Relaxed structures from a DFT study of interstitial Ar in Nb2O5 (C2/c)

They can include metastable forms and reference structures, such as a clean host or a free molecule. Learned potentials proposed many of the starting structures, and made any amorphous part.

A periodic cell (ArNb48O120, charge +4), relaxed in r2SCAN:
169
Lattice="-12.7944 0 -0.0595 -3.5454 7.3394 -10.813 -3.5454 -7.3394 -10.813" pbc="T T T"
O -17.243 -0.298 -21.002
O -7.391 0.482 -20.312
O -10.2 -0.374 -19.657
O -12.669 0.26 -19.081
O -15.666 -0.394 -18.675
O -11.714 -2.082 -18.265
O -18.115 0.371 -18.296
Nb -9.875 -1.114 -17.715
O -14.559 1.968 -17.68
Nb -6.32 -1.205 -17.585
O -8.11 -0.432 -17.627
Nb -16.368 1.292 -17.579
Nb -12.771 1.298 -17.583
O -17.352 -2.109 -16.96
O -17.355 2.839 -16.95
O -10.915 0.387 -16.943
O -7.09 -2.715 -16.432
O -13.472 -0.256 -16.447
O -7.065 2.171 -16.431
O -9.863 -2.041 -16.069
O -16.328 0.303 -16.054
O -9.916 2.739 -16.04
O -12.456 -2.787 -15.586
O -12.438 2.1 -15.553
O -6.038 -0.361 -15.544
Nb -10.569 -3.479 -15.022
Nb -10.61 1.089 -14.988
O -8.883 -4.411 -14.898
Nb -7.1 -3.677 -14.879
O -15.27 -1.997 -14.93
Nb -17.058 -1.26 -14.909
Nb -13.507 -1.252 -14.923
O -8.835 0.442 -14.911
Nb -7.037 1.199 -14.893
O -15.257 2.919 -14.946
Nb -13.486 3.629 -14.903
Nb -17.047 3.651 -14.91
O -11.653 -0.377 -14.277
O -5.287 -2.807 -14.203
O -5.259 2.097 -14.212
O -11.611 4.494 -14.237
O -14.149 -4.617 -13.752
O -14.177 0.307 -13.77
O -7.798 -2.142 -13.727
O -7.786 2.72 -13.74
O -14.148 5.208 -13.736
O -10.669 -2.737 -13.355
O -17.026 -0.282 -13.371
O -17.012 4.619 -13.36
O -17.073 -5.189 -13.332
O -10.574 2.034 -13.335
O -13.183 -2.06 -12.877
O -13.159 2.85 -12.866
O -6.8 -4.524 -12.82
O -6.749 0.378 -12.834
O -6.758 5.249 -12.816
Nb -11.472 -5.763 -12.597
O -16.006 -2.88 -12.256
Nb -11.247 3.478 -12.308
Nb -7.792 -6.082 -12.165
O -9.654 -5.437 -12.215
Nb -14.241 -3.571 -12.238
Nb -5.014 -3.595 -12.161
Nb -7.795 -1.151 -12.188
Nb -11.375 -1.149 -12.203
O -9.582 -0.448 -12.205
Nb -14.196 1.27 -12.223
Nb -4.949 1.253 -12.156
O -15.962 2.021 -12.227
Nb -7.756 3.666 -12.185
O -9.541 4.357 -12.185
Nb -14.239 6.221 -12.224
Nb -4.999 6.114 -12.15
O -10.914 6.455 -12.013
O -12.073 5.514 -11.728
O -12.352 -4.465 -11.556
O -12.381 0.4 -11.56
O -5.986 -2.057 -11.504
O -5.971 2.804 -11.501
O -14.861 -5.149 -11.06
O -8.491 -2.711 -11.052
O -14.921 -0.266 -11.081
O -8.493 2.144 -11.014
O -14.598 4.673 -11.014
O -8.485 7.059 -10.986
O -4.964 -4.583 -10.614
O -11.394 -2.084 -10.643
O -4.946 0.3 -10.604
O -11.421 2.783 -10.633
O -4.939 5.174 -10.607
O -13.902 -2.78 -10.193
O -13.902 2.07 -10.155
O -7.494 -5.25 -10.13
O -7.478 -0.358 -10.125
O -7.463 4.513 -10.119
Ar -10.987 -6.509 -10.038
Nb -5.634 -6.157 -9.542
Nb -14.859 -6.091 -9.503
Nb -8.455 -3.649 -9.492
O -3.898 -1.974 -9.451
Nb -14.922 -1.222 -9.527
O -10.3 0.479 -9.493
Nb -12.085 1.188 -9.473
Nb -8.505 1.174 -9.47
O -3.89 2.909 -9.523
Nb -14.926 3.58 -9.512
O -10.336 5.438 -9.514
Nb -8.509 6.036 -9.466
O -10.287 -4.194 -9.436
Nb -12.109 -3.574 -9.45
Nb -5.674 -1.224 -9.438
Nb -5.713 3.602 -9.448
Nb -12.203 5.935 -9.341
O -13.124 -0.344 -8.85
O -13.084 -5.191 -8.82
O -6.673 -2.802 -8.81
O -6.699 2.078 -8.784
O -13.074 4.405 -8.769
O -2.815 -4.595 -8.308
O -9.185 -2.082 -8.34
O -2.859 0.306 -8.302
O -9.223 2.753 -8.345
O -2.769 5.19 -8.336
O -5.638 -5.224 -7.934
O -12.074 -2.659 -7.897
O -5.693 -0.27 -7.881
O -12.091 2.125 -7.906
O -5.639 4.601 -7.917
O -14.602 -2.058 -7.466
O -14.62 2.825 -7.49
O -8.19 -4.505 -7.436
O -8.207 0.39 -7.395
Nb -6.342 -3.746 -6.838
Nb -2.825 -3.6 -6.763
O -4.608 -2.891 -6.76
Nb -12.846 -1.129 -6.76
Nb -9.3 -1.138 -6.803
O -11.05 -0.394 -6.8
Nb -2.859 1.283 -6.764
O -4.641 2.003 -6.753
Nb -9.219 3.724 -6.807
O -11.02 4.431 -6.804
Nb -6.419 1.256 -6.707
Nb -12.776 3.652 -6.725
O -7.383 -2.091 -6.154
O -13.863 0.404 -6.138
O -7.414 2.842 -6.126
O -9.973 2.168 -5.669
O -9.901 -2.698 -5.62
O -3.57 -0.273 -5.593
O -12.809 -2.124 -5.237
O -12.77 2.721 -5.171
O -6.409 0.314 -5.122
O -2.522 -2.801 -4.708
O -8.929 -0.35 -4.737
O -2.53 2.099 -4.701
Nb -7.116 -1.442 -4.349
Nb -10.045 1.161 -4.163
Nb -3.527 -1.25 -4.064
O -11.782 0.424 -4.116
Nb -13.579 1.201 -4.061
O -5.351 -1.986 -4.024
O -8.089 2.127 -3.554
O -1.771 -0.373 -3.385
O -4.275 0.265 -2.876
O -7.254 -0.383 -2.505
O -9.615 0.436 -2.043
O -12.442 -0.439 -1.412
O -2.445 0.373 -0.7

A periodic cell (ArNb48O120, charge -2), relaxed in r2SCAN with forces of up to 0.12 eV/Å left:
169
Lattice="-12.7944 0 -0.0595 -3.5454 7.3394 -10.813 -3.5454 -7.3394 -10.813" pbc="T T T"
O -17.389 -0.352 -21
O -7.436 0.416 -20.283
O -10.233 -0.35 -19.625
O -12.76 0.327 -19.188
O -15.607 -0.289 -18.753
O -18.127 0.362 -18.271
O -11.728 -2.024 -18.245
O -14.555 2.021 -17.651
Nb -9.936 -1.152 -17.578
Nb -6.375 -1.158 -17.583
O -8.149 -0.42 -17.567
Nb -16.332 1.261 -17.606
Nb -12.773 1.278 -17.625
O -17.382 -2.049 -16.966
O -17.35 2.815 -16.97
O -10.958 0.377 -16.927
O -13.491 -0.239 -16.536
O -7.066 -2.705 -16.394
O -7.07 2.17 -16.406
O -9.907 -2.164 -16.062
O -16.328 0.314 -16.052
O -9.896 2.731 -16.033
O -12.452 -2.779 -15.594
O -12.442 2.096 -15.577
O -6.063 -0.347 -15.515
O -15.337 -2.005 -15.041
Nb -13.581 -1.295 -15.021
O -8.823 -4.448 -14.865
Nb -10.604 -3.753 -14.941
Nb -7.042 -3.703 -14.863
Nb -17.104 -1.221 -14.909
O -8.873 0.463 -14.877
Nb -10.646 1.222 -14.916
Nb -7.092 1.211 -14.862
O -15.271 2.896 -14.938
Nb -17.046 3.645 -14.922
Nb -13.49 3.622 -14.896
O -11.699 -0.366 -14.258
O -5.252 -2.798 -14.184
O -5.271 2.092 -14.206
O -11.665 4.533 -14.241
O -14.221 0.347 -13.869
O -14.058 -4.577 -13.674
O -7.773 -2.166 -13.71
O -7.786 2.765 -13.733
O -14.205 5.146 -13.736
O -17.023 -5.159 -13.391
O -10.652 -2.735 -13.422
O -17.032 -0.275 -13.358
O -17.024 4.619 -13.379
O -10.64 2.16 -13.35
O -13.346 -1.944 -13.119
O -13.157 2.799 -12.874
O -6.731 -4.517 -12.825
O -6.776 0.379 -12.824
O -6.74 5.287 -12.837
Nb -11.472 -1.178 -12.405
Nb -14.187 1.222 -12.272
Nb -11.287 -6.172 -12.183
Nb -7.749 -6.041 -12.195
O -9.545 -5.337 -12.169
O -15.864 -2.946 -12.199
Nb -7.799 -1.183 -12.174
O -9.634 -0.554 -12.246
Nb -4.967 1.298 -12.159
O -15.96 1.983 -12.216
Nb -11.369 3.736 -12.216
Nb -7.779 3.758 -12.195
O -9.568 4.454 -12.193
Nb -14.166 6.173 -12.223
Nb -4.934 6.186 -12.176
Nb -4.861 -3.594 -12.146
Nb -13.977 -3.548 -12.102
O -12.374 0.364 -11.556
O -12.519 -4.879 -11.478
O -5.955 -2.061 -11.527
O -5.958 2.858 -11.528
O -12.379 5.269 -11.547
O -12.15 -2.623 -11.27
O -14.973 -5.18 -11.074
O -14.858 -0.304 -11.096
O -8.445 2.197 -11.069
O -14.908 4.634 -11.054
O -8.424 -2.74 -10.988
O -8.477 7.06 -11.036
O -11.422 2.811 -10.661
O -11.256 -7.135 -10.629
O -4.938 -4.611 -10.623
O -4.985 0.323 -10.62
O -4.924 5.209 -10.631
O -13.905 2.107 -10.175
O -7.459 -5.281 -10.123
O -7.531 -0.347 -10.133
O -7.456 4.559 -10.15
O -14.082 -2.908 -9.973
Ar -10.556 -1.439 -9.833
Nb -14.923 -6.159 -9.567
Nb -5.658 -6.149 -9.467
O -10.3 -4.317 -9.519
Nb -12.166 -3.791 -9.532
O -3.927 -1.938 -9.467
Nb -14.932 -1.24 -9.505
Nb -5.713 -1.247 -9.483
Nb -12.155 1.285 -9.483
Nb -8.425 1.299 -9.476
O -3.886 2.923 -9.462
Nb -14.905 3.665 -9.518
Nb -5.652 3.687 -9.475
O -10.269 5.341 -9.468
Nb -12.057 6.072 -9.483
Nb -8.495 6.099 -9.491
Nb -8.456 -3.744 -9.444
O -10.27 0.898 -9.421
O -13.08 -0.34 -8.865
O -13.097 -5.314 -8.843
O -6.627 -2.838 -8.814
O -6.643 2.126 -8.813
O -13.106 4.542 -8.837
O -9.104 2.872 -8.352
O -2.811 -4.635 -8.297
O -2.804 0.314 -8.289
O -2.844 5.204 -8.311
O -9.011 -2.267 -8.126
O -12.16 -2.765 -7.989
O -5.62 -5.184 -7.919
O -5.693 -0.267 -7.929
O -12.133 2.205 -7.915
O -5.651 4.648 -7.929
O -14.613 -2.048 -7.452
O -14.599 2.861 -7.454
O -8.115 -4.571 -7.438
O -8.185 0.412 -7.442
O -10.963 -0.507 -6.888
Nb -6.348 -3.622 -6.776
Nb -2.784 -3.627 -6.777
O -4.579 -2.911 -6.754
Nb -12.768 -1.205 -6.83
Nb -6.359 1.268 -6.759
O -4.583 1.992 -6.752
Nb -12.796 3.761 -6.771
Nb -9.208 3.761 -6.778
O -11.002 4.471 -6.809
Nb -9.151 -1.127 -6.694
Nb -2.776 1.291 -6.744
O -13.79 0.37 -6.157
O -7.356 -2.091 -6.065
O -7.392 2.833 -6.124
O -9.933 -2.694 -5.582
O -3.523 -0.265 -5.603
O -9.897 2.201 -5.635
O -12.768 -2.158 -5.266
O -12.765 2.754 -5.251
O -6.353 0.286 -5.221
O -2.493 -2.801 -4.718
O -8.865 -0.328 -4.727
O -2.473 2.097 -4.707
O -5.28 -1.99 -4.056
Nb -7.072 -1.283 -4.084
Nb -3.503 -1.243 -4.07
O -11.669 0.484 -4.094
Nb -13.464 1.189 -4.112
Nb -9.905 1.268 -4.049
O -1.696 -0.357 -3.401
O -8.047 2.055 -3.419
O -4.22 0.302 -2.916
O -7.042 -0.334 -2.518
O -9.566 0.298 -2.097
O -12.406 -0.425 -1.426
O -2.418 0.373 -0.709

A periodic cell (ArNb48O120, charge +1, atomic moments summing to 0.9 μB), relaxed in r2SCAN:
169
Lattice="-12.7944 0 -0.0595 -3.5454 7.3394 -10.813 -3.5454 -7.3394 -10.813" pbc="T T T"
O -17.42 -0.398 -20.971
O -7.435 0.497 -20.213
O -10.244 -0.436 -19.648
O -12.746 0.269 -19.151
O -15.572 -0.305 -18.76
O -11.751 -2.081 -18.251
O -18.075 0.302 -18.259
Nb -9.939 -1.207 -17.56
Nb -6.379 -1.196 -17.576
O -8.163 -0.458 -17.576
Nb -16.303 1.26 -17.62
Nb -12.739 1.254 -17.616
O -14.528 1.981 -17.606
O -17.37 -2.086 -16.938
O -10.961 0.352 -16.939
O -17.287 2.799 -16.902
O -7.102 -2.728 -16.435
O -13.483 -0.283 -16.449
O -7.081 2.173 -16.379
O -16.289 0.28 -16.06
O -9.922 2.72 -16.057
O -9.933 -2.164 -16.017
O -12.441 2.083 -15.572
O -12.471 -2.803 -15.548
O -6.054 -0.37 -15.527
O -8.921 -4.465 -14.931
Nb -7.156 -3.754 -14.922
Nb -10.704 -3.701 -14.868
O -15.274 -1.997 -14.899
Nb -17.032 -1.213 -14.946
Nb -13.491 -1.246 -14.903
O -8.877 0.435 -14.891
Nb -10.655 1.18 -14.887
Nb -7.099 1.163 -14.871
O -15.229 2.888 -14.896
Nb -17.003 3.598 -14.915
Nb -13.445 3.639 -14.926
O -11.664 4.536 -14.255
O -5.29 -2.829 -14.212
O -11.68 -0.367 -14.238
O -5.27 2.082 -14.212
O -14.193 0.306 -13.772
O -14.199 5.176 -13.764
O -14.198 -4.633 -13.727
O -7.799 -2.178 -13.743
O -7.809 2.705 -13.717
O -16.989 -5.122 -13.553
O -17.047 -0.289 -13.377
O -10.639 2.173 -13.361
O -17.02 4.592 -13.369
O -10.662 -2.731 -13.331
O -6.839 -4.548 -12.936
O -13.148 2.832 -12.876
O -6.768 5.237 -12.868
O -13.189 -2.087 -12.85
O -6.77 0.345 -12.839
Nb -5.004 -3.582 -12.39
Nb -11.388 -6.098 -12.188
Nb -7.833 -6.084 -12.209
O -9.604 -5.353 -12.205
Nb -14.18 -3.646 -12.199
O -16.015 -2.958 -12.219
Nb -11.378 -1.165 -12.187
Nb -7.803 -1.195 -12.204
O -9.576 -0.468 -12.206
Nb -14.184 1.3 -12.238
Nb -4.975 1.301 -12.187
O -15.973 2.008 -12.229
Nb -11.353 3.737 -12.209
Nb -7.794 3.716 -12.201
O -9.573 4.465 -12.213
Nb -14.202 6.144 -12.223
Nb -4.944 6.102 -12.191
O -12.363 0.397 -11.564
O -12.391 5.26 -11.557
O -12.391 -4.531 -11.538
O -5.973 -2.156 -11.507
O -5.993 2.839 -11.529
O -5.072 -5.232 -11.213
O -14.844 -0.256 -11.105
O -14.918 4.612 -11.061
O -14.879 -5.188 -10.994
O -8.505 -2.723 -11.035
O -8.524 2.186 -11.027
O -8.57 7.066 -11.016
O -11.385 -2.152 -10.652
O -11.334 2.755 -10.667
O -11.364 -7.069 -10.648
O -5.044 0.362 -10.638
O -4.954 5.175 -10.62
O -7.468 -5.241 -10.158
O -7.505 -0.34 -10.15
O -13.869 2.104 -10.181
O -7.487 4.532 -10.15
O -13.918 -2.811 -10.146
Ar -4.222 -3.823 -9.685
Nb -5.741 -6.268 -9.474
Nb -14.863 -6.211 -9.476
O -10.281 -4.41 -9.5
Nb -12.08 -3.71 -9.498
Nb -8.494 -3.696 -9.49
Nb -14.803 -1.157 -9.52
O -10.286 0.464 -9.502
Nb -12.053 1.235 -9.514
Nb -8.522 1.226 -9.481
O -3.901 2.905 -9.468
Nb -14.913 3.627 -9.521
Nb -5.684 3.635 -9.466
O -10.305 5.295 -9.506
Nb -8.546 6.044 -9.507
Nb -12.078 6.062 -9.487
O -3.868 -1.513 -9.393
Nb -5.753 -1.139 -9.436
O -13.109 4.535 -8.853
O -13.025 -5.299 -8.844
O -6.695 -2.769 -8.812
O -13.043 -0.336 -8.845
O -6.714 2.101 -8.812
O -15.503 0.419 -8.379
O -9.215 -2.148 -8.343
O -9.247 2.749 -8.331
O -2.838 5.183 -8.312
O -15.398 -4.732 -8.155
O -5.779 -5.249 -7.953
O -12.075 -2.736 -7.952
O -12.053 2.2 -7.976
O -5.724 -0.237 -7.871
O -5.678 4.6 -7.917
O -14.585 -2.059 -7.467
O -14.597 2.861 -7.464
O -8.207 -4.517 -7.448
O -8.209 0.394 -7.431
O -4.578 -2.976 -6.854
Nb -6.394 -3.644 -6.782
Nb -12.772 -1.193 -6.794
Nb -9.203 -1.169 -6.803
O -10.992 -0.456 -6.797
Nb -2.825 1.31 -6.756
O -4.62 2.021 -6.765
Nb -12.799 3.728 -6.804
Nb -9.247 3.732 -6.788
O -11.014 4.474 -6.791
Nb -2.761 -3.602 -6.673
Nb -6.412 1.318 -6.737
O -13.801 0.365 -6.174
O -7.398 -2.085 -6.131
O -7.446 2.842 -6.112
O -9.926 -2.723 -5.647
O -3.526 -0.285 -5.63
O -9.949 2.178 -5.624
O -12.76 2.698 -5.314
O -12.772 -2.161 -5.246
O -6.395 0.311 -5.216
O -8.901 -0.363 -4.752
O -2.489 -2.814 -4.706
O -2.519 2.089 -4.738
Nb -13.479 1.127 -4.181
O -5.31 -2 -4.112
Nb -7.089 -1.255 -4.089
Nb -3.531 -1.25 -4.08
O -11.699 0.41 -4.116
Nb -9.929 1.172 -4.105
O -1.74 -0.366 -3.397
O -8.146 2.078 -3.417
O -4.298 0.264 -2.928
O -7.105 -0.288 -2.54
O -9.629 0.354 -2.046
O -12.441 -0.44 -1.401
O -2.563 0.232 -0.727

A periodic cell (ArNb48O120, charge +3, atomic moments summing to 0.9 μB), relaxed in r2SCAN:
169
Lattice="-12.7944 0 -0.0595 -3.5454 7.3394 -10.813 -3.5454 -7.3394 -10.813" pbc="T T T"
O -17.3 -0.326 -20.983
O -7.406 0.443 -20.336
O -10.225 -0.388 -19.678
O -12.705 0.253 -19.11
O -15.719 -0.393 -18.741
O -11.745 -2.085 -18.28
O -18.159 0.355 -18.309
Nb -9.924 -1.091 -17.694
O -14.572 1.958 -17.688
Nb -6.352 -1.213 -17.591
O -8.139 -0.447 -17.633
Nb -16.359 1.233 -17.626
Nb -12.775 1.284 -17.608
O -17.371 -2.127 -16.967
O -10.947 0.39 -16.955
O -17.37 2.8 -16.976
O -13.498 -0.253 -16.46
O -7.108 -2.737 -16.436
O -7.097 2.153 -16.444
O -9.884 -2.063 -16.09
O -16.344 0.277 -16.078
O -9.951 2.757 -16.072
O -12.472 -2.775 -15.615
O -6.066 -0.381 -15.555
O -12.46 2.116 -15.574
Nb -10.593 -3.506 -15.031
O -15.26 2.906 -14.96
O -8.898 -4.427 -14.911
Nb -7.109 -3.706 -14.892
O -15.275 -1.997 -14.936
Nb -17.067 -1.274 -14.924
Nb -13.508 -1.243 -14.932
O -8.879 0.467 -14.911
Nb -10.659 1.193 -14.901
Nb -7.085 1.167 -14.907
Nb -17.063 3.609 -14.943
Nb -13.501 3.635 -14.906
O -11.685 -0.344 -14.268
O -5.292 -2.827 -14.215
O -5.283 2.077 -14.235
O -11.646 4.586 -14.215
O -14.206 0.299 -13.77
O -7.811 2.724 -13.762
O -14.18 -4.66 -13.749
O -7.813 -2.161 -13.745
O -14.171 5.185 -13.723
O -10.671 -2.721 -13.382
O -17.054 -0.288 -13.393
O -10.658 2.178 -13.358
O -17.035 4.589 -13.39
O -17.073 -5.207 -13.342
O -13.188 -2.079 -12.896
O -6.777 0.368 -12.857
O -13.172 2.839 -12.88
O -6.794 -4.534 -12.836
O -6.77 5.238 -12.826
Nb -11.42 -5.767 -12.593
Nb -14.238 -3.598 -12.256
O -16.005 -2.891 -12.267
Nb -7.778 -6.082 -12.175
O -9.613 -5.356 -12.205
Nb -5.007 -3.603 -12.177
Nb -11.39 -1.155 -12.219
Nb -7.817 -1.163 -12.212
O -9.601 -0.443 -12.227
Nb -14.199 1.278 -12.232
Nb -4.971 1.258 -12.177
O -15.984 2.006 -12.239
Nb -11.352 3.682 -12.175
Nb -7.787 3.67 -12.211
O -9.576 4.398 -12.156
Nb -4.942 6.092 -12.175
Nb -14.162 6.157 -12.185
O -12.358 -4.48 -11.58
O -12.405 0.38 -11.564
O -6.004 -2.073 -11.537
O -6.005 2.798 -11.53
O -12.361 5.278 -11.467
O -14.867 -5.172 -11.079
O -8.511 -2.72 -11.07
O -14.937 -0.27 -11.082
O -8.522 2.141 -11.045
O -14.872 4.626 -11.012
O -8.501 7.056 -11.004
O -11.4 -2.105 -10.663
O -4.973 -4.605 -10.634
O -4.97 0.282 -10.64
O -11.38 2.725 -10.635
O -4.959 5.152 -10.626
O -7.495 -5.267 -10.152
O -13.912 -2.799 -10.207
O -7.503 -0.369 -10.156
O -13.907 2.064 -10.167
Ar -11.026 -6.593 -10.108
O -7.495 4.503 -10.14
Nb -5.638 -6.205 -9.588
Nb -14.869 -6.121 -9.526
O -10.308 -4.258 -9.473
Nb -8.483 -3.678 -9.521
Nb -12.12 -3.596 -9.473
O -3.92 -1.993 -9.49
Nb -14.946 -1.243 -9.545
Nb -5.699 -1.241 -9.478
O -10.321 0.445 -9.502
Nb -12.11 1.161 -9.481
Nb -8.539 1.168 -9.505
O -3.952 2.838 -9.499
Nb -14.996 3.551 -9.524
Nb -5.736 3.611 -9.46
O -10.341 5.396 -9.513
Nb -8.52 6.024 -9.484
Nb -12.22 5.844 -9.396
O -13.139 -0.375 -8.859
O -13.101 -5.213 -8.85
O -6.69 -2.83 -8.849
O -6.736 2.068 -8.819
O -13.132 4.361 -8.783
O -9.222 -2.118 -8.372
O -9.247 2.737 -8.357
O -2.838 -4.617 -8.332
O -2.866 0.27 -8.3
O -2.811 5.141 -8.316
O -5.636 -5.272 -7.962
O -12.073 -2.69 -7.916
O -5.702 -0.274 -7.94
O -12.108 2.101 -7.916
O -5.682 4.601 -7.935
O -8.205 -4.524 -7.477
O -14.611 -2.09 -7.481
O -14.638 2.782 -7.461
O -8.234 0.373 -7.444
Nb -6.324 -3.796 -6.909
Nb -2.826 -3.644 -6.779
O -4.613 -2.914 -6.793
Nb -12.868 -1.16 -6.779
Nb -9.323 -1.146 -6.849
O -11.072 -0.414 -6.825
Nb -2.877 1.248 -6.757
Nb -6.436 1.272 -6.778
O -4.648 1.992 -6.769
Nb -9.246 3.718 -6.821
O -11.053 4.406 -6.828
Nb -12.815 3.629 -6.736
O -7.392 -2.119 -6.26
O -13.863 0.373 -6.133
O -7.437 2.836 -6.145
O -9.98 2.153 -5.67
O -9.905 -2.691 -5.623
O -3.57 -0.298 -5.583
O -12.814 -2.158 -5.256
O -6.397 0.248 -5.265
O -12.777 2.705 -5.177
O -8.902 -0.367 -4.783
O -2.528 -2.82 -4.723
O -2.534 2.071 -4.7
Nb -7.102 -1.521 -4.473
Nb -10.007 1.138 -4.167
Nb -3.523 -1.277 -4.052
O -11.759 0.416 -4.119
Nb -13.558 1.178 -4.07
O -5.346 -2.025 -4.049
O -8.142 2.181 -3.563
O -1.759 -0.396 -3.388
O -6.936 -0.095 -2.873
O -4.272 0.26 -2.886
O -9.513 0.361 -2.072
O -7.099 -0.483 -1.617
O -12.401 -0.482 -1.394
O -2.438 0.348 -0.723

A periodic cell (ArNb48O120, charge -1, atomic moments summing to 0.9 μB), relaxed in r2SCAN with forces of up to 0.10 eV/Å left:
169
Lattice="-12.7944 0 -0.0595 -3.5454 7.3394 -10.813 -3.5454 -7.3394 -10.813" pbc="T T T"
O -17.414 -0.397 -20.972
O -7.456 0.565 -20.317
O -10.247 -0.42 -19.632
O -12.759 0.251 -19.139
O -15.571 -0.295 -18.771
O -18.072 0.32 -18.287
O -11.734 -2.088 -18.245
Nb -9.942 -1.188 -17.579
Nb -6.386 -1.175 -17.604
O -8.164 -0.427 -17.627
Nb -16.303 1.261 -17.623
Nb -12.741 1.262 -17.622
O -14.532 1.984 -17.61
O -17.36 -2.072 -16.963
O -10.957 0.366 -16.945
O -17.302 2.8 -16.919
O -7.098 -2.689 -16.511
O -13.477 -0.277 -16.443
O -7.086 2.19 -16.375
O -16.3 0.28 -16.071
O -9.919 2.732 -16.059
O -9.932 -2.139 -16.029
O -12.468 -2.796 -15.551
O -6.052 -0.358 -15.55
O -12.443 2.09 -15.566
O -8.949 -4.458 -15.02
Nb -7.196 -3.745 -14.997
Nb -10.717 -3.673 -14.884
O -15.275 -1.987 -14.915
Nb -17.051 -1.236 -14.947
Nb -13.496 -1.237 -14.899
O -8.88 0.444 -14.912
Nb -10.656 1.194 -14.897
Nb -7.098 1.167 -14.874
O -15.229 2.895 -14.909
Nb -17.017 3.6 -14.932
Nb -13.451 3.649 -14.918
O -11.644 4.536 -14.25
O -5.306 -2.819 -14.233
O -11.675 -0.357 -14.243
O -5.274 2.08 -14.218
O -7.829 -2.108 -13.836
O -14.191 0.313 -13.769
O -14.173 5.19 -13.765
O -14.18 -4.62 -13.748
O -7.815 2.696 -13.715
O -17.061 -5.194 -13.45
O -17.044 -0.29 -13.388
O -10.633 2.172 -13.358
O -16.99 4.556 -13.371
O -10.644 -2.726 -13.335
O -6.95 -4.403 -13.102
O -13.183 -2.073 -12.861
O -13.146 2.836 -12.872
O -6.723 5.189 -12.885
O -6.77 0.348 -12.85
Nb -5.086 -3.631 -12.377
O -16.037 -3.007 -12.293
Nb -11.268 -6.043 -12.18
O -9.474 -5.393 -12.173
Nb -14.205 -3.632 -12.216
Nb -11.374 -1.155 -12.193
Nb -7.798 -1.224 -12.244
O -9.571 -0.471 -12.191
Nb -14.184 1.308 -12.232
Nb -4.978 1.286 -12.192
O -15.973 2.005 -12.229
Nb -11.341 3.739 -12.21
Nb -7.777 3.717 -12.202
O -9.562 4.462 -12.209
Nb -4.905 6.054 -12.16
Nb -14.16 6.187 -12.232
Nb -7.595 -6.002 -12.093
O -12.356 -4.512 -11.563
O -12.365 0.405 -11.564
O -12.367 5.265 -11.557
O -5.982 -2.091 -11.535
O -5.988 2.819 -11.526
O -5.78 -5.068 -11.236
O -8.467 -2.766 -11.07
O -14.857 -0.253 -11.105
O -14.882 4.609 -11.074
O -8.579 7.044 -11.051
O -14.824 -5.198 -11.03
O -8.517 2.185 -11.027
O -11.347 -7.059 -10.659
O -11.392 -2.131 -10.655
O -11.332 2.757 -10.666
O -5.032 0.356 -10.638
O -4.86 5.095 -10.608
O -13.939 -2.802 -10.17
O -7.515 -0.345 -10.152
O -13.864 2.106 -10.183
O -7.45 4.54 -10.16
O -7.706 -5.373 -9.955
Ar -4.154 -3.893 -9.831
Nb -14.855 -6.2 -9.489
Nb -5.768 -6.235 -9.498
O -10.33 -4.39 -9.501
Nb -12.112 -3.7 -9.519
Nb -8.535 -3.697 -9.481
Nb -14.826 -1.155 -9.517
Nb -5.762 -1.167 -9.46
O -10.29 0.47 -9.498
Nb -12.056 1.237 -9.511
Nb -8.515 1.214 -9.491
Nb -14.9 3.647 -9.53
Nb -5.668 3.622 -9.458
O -10.291 5.304 -9.505
Nb -12.057 6.074 -9.502
Nb -8.528 6.071 -9.543
O -3.88 -1.557 -9.391
O -3.879 2.89 -9.446
O -13.037 -5.289 -8.854
O -13.05 -0.327 -8.85
O -13.091 4.539 -8.851
O -6.688 -2.797 -8.846
O -6.713 2.092 -8.815
O -15.51 0.417 -8.382
O -2.825 5.217 -8.353
O -9.21 -2.138 -8.328
O -9.248 2.753 -8.346
O -15.424 -4.721 -8.167
O -5.758 -5.212 -7.968
O -12.098 -2.719 -7.967
O -12.057 2.196 -7.964
O -5.746 -0.246 -7.893
O -5.667 4.6 -7.918
O -14.59 -2.045 -7.475
O -14.59 2.866 -7.467
O -8.217 -4.501 -7.426
O -8.213 0.407 -7.429
O -4.577 -2.955 -6.86
Nb -6.386 -3.643 -6.798
Nb -12.768 -1.187 -6.796
Nb -9.191 -1.159 -6.785
O -10.99 -0.455 -6.788
Nb -2.815 1.313 -6.757
O -4.611 2.018 -6.785
Nb -12.795 3.737 -6.8
Nb -9.235 3.732 -6.805
O -11.009 4.47 -6.79
Nb -2.767 -3.586 -6.678
Nb -6.406 1.311 -6.747
O -13.798 0.377 -6.162
O -7.392 -2.075 -6.134
O -7.444 2.84 -6.131
O -9.923 -2.716 -5.64
O -3.515 -0.252 -5.607
O -9.925 2.184 -5.617
O -12.76 -2.164 -5.255
O -12.77 2.725 -5.284
O -6.376 0.306 -5.226
O -2.518 2.111 -4.757
O -2.48 -2.785 -4.707
O -8.882 -0.357 -4.746
Nb -13.465 1.14 -4.161
O -5.279 -1.964 -4.07
Nb -7.072 -1.255 -4.084
O -11.685 0.443 -4.091
Nb -9.901 1.184 -4.087
Nb -3.507 -1.194 -4.034
O -1.664 -0.394 -3.399
O -8.112 2.088 -3.407
O -4.13 0.313 -2.836
O -7.083 -0.267 -2.552
O -9.59 0.369 -2.046
O -12.41 -0.449 -1.396
O -2.576 0.019 -0.635
